[PET-MAD-S 1.6 (machine-learned potential)] ScAu8Ag2 (space group C2/m): E_form = -0.3 eV/atom
[r2SCAN+rVV10] lead sesquioxide (space group P2₁/c, No. 14): cell volume per atom = 15 Å³/atom; vs lab value: volume 15.28 Å³/atom (diffraction)
[optPBE-vdW] FeCoNi (space group P4/mmm), (110) surface, 5.2 Å film: density of states within about 0.2 eV of the Fermi energy = 1.265 states/eV per atom, spin polarization around the Fermi energy = -76.31 %, maximum site-projected spin moment = 2.930 Bohr magnetons
[r2SCAN+D3(BJ)] BiSF (space group P3m1, No. 156), freestanding sheet, 1L (remark: doubtful): ionization potential = 7.3 eV
[r2SCAN+SOC] titanium monoxide (space group P6̄2m, No. 189), Rh_Ti defect (3-fold site), 1 out of 18: density of states within about 0.4 eV of the Fermi energy = 0.245 states/eV per atom
[vdW-DF2] Pd6BBi2 (space group Fm-3m), (111) surface, 9.6 Å film: calculated energy band gap = 0.0 eV
[r2SCAN] monoclinic strontium orthosilicate, Ga_Si defect, 1 out of 4: energy of substitution = 6.1 eV
[PBEsol] Zr4NbGa3 (space group I4/mcm), (101) surface, 11.7 Å film: calculated energy band gap = 0.0 eV
[r2SCAN] V₃P (space group I4̄, No. 82), neutral Cᵢ defect, pure-element reservoirs, 32-atom supercell: formation enthalpy = 1.0 eV
[r2SCAN] Sr₂Cu₂CoO₂Se₂ (100) (space group I4/mmm, No. 139), slab thickness = 3.9 Å: magnetic moment per atom = 0.3 μ_B/atom
[r2SCAN+SOC] Ca₂LaYIr₂Zn₂ (space group C2, No. 5) (remark: doubtful: it includes the strain energy of another functional's geometry): E_form = -0.5 eV/atom
[r2SCAN+rVV10] Ba₂WO₅ (space group Pnma, No. 62), Fe_W defect, 1 out of 4: net spin magnetization integrated over the cell = 4 Bohr magnetons, maximum site-projected spin moment = 2.294 Bohr magnetons
[PBEsol] Cu₂MnSiSe₄ (space group I4̄2m, No. 121), neutral Liᵢ defect, supercell size: 32 atoms: net spin magnetization integrated over the cell = 19 Bohr magnetons, maximum site-projected spin moment = 4.043 Bohr magnetons
[r2SCAN] ScAsTe (space group Pnma), (010) surface, 7.8 Å film: CBM depth below vacuum = 4.3 eV
[RS-DDH] alpha-cristobalite silicon dioxide (space group P4₁2₁2, No. 92), Au_Si defect, with 25% gold (remark: doubtful: the run may have ended in a false, metastable or unconverged electronic or spin state): calculated largest gap near E_F = 3.352 eV, calculated electronic gap between occupied and empty levels = 0.000 eV, maximum site-projected spin moment = 0.248 Bohr magnetons; vs lab value: undoped SiO2 (phase not stated): band gap 9.0 eV (300 K)
[r2SCAN+SOC] WTi₂VC₄ (112̄0) (space group R3m, No. 160), slab thickness = 7.5 Å: vacuum work function = 4.0 eV
[r2SCAN] gallium vanadate (space group Cmcm, No. 63), Ge_Ga defect, 1 out of 6: a = 5.599 Å, unit cell dimension b = 8.154 Å, unit-cell parameter c = 6.009 Å, ⟨d_NN⟩ (dopant site, 6-fold coordination) = 1.926 Å, relative variation of the volume per atom = -0.195 %
[r2SCAN] Ag₂Mn₂TiSe₆ (space group P3̄1m, No. 162): density of states within about 0.4 eV of the Fermi energy = 0.386 states/eV per atom, spin polarization around the Fermi energy = 88.65 %, maximum site-projected spin moment = 4.008 Bohr magnetons
[r2SCAN+SOC] ScPdAg (space group Cmcm, No. 63), neutral Ag_Pd defect, supercell size: 36 atoms: density of states within about 0.4 eV of the Fermi energy = 0.462 states/eV per atom
[PBEsol] EuFCl (100) (space group P4/nmm, No. 129), slab thickness = 6.0 Å: specific surface energy = 0.6 J m⁻²
[r2SCAN] NbVB (001) (space group I4/mmm, No. 139), slab thickness = 13.0 Å: mean nearest-neighbour distance = 2.371 Å, slab thickness between the outermost nuclei = 11.00 Å, shortest interatomic distance d_min = 2.333 Å
[LDA] Ca₂PtAl₃ (space group R3̄m, No. 166): density of states within about 0.4 eV of the Fermi energy = 0.478 states/eV per atom
[PBEsol] TiNbAu (001) (space group P4/nmm, No. 129), slab thickness = 9.2 Å: density of states within about 0.2 eV of the Fermi energy = 1.185 states/eV per atom
[HSE06] tetragonal yttrium pyrogermanate: calculated energy band gap = 5.9 eV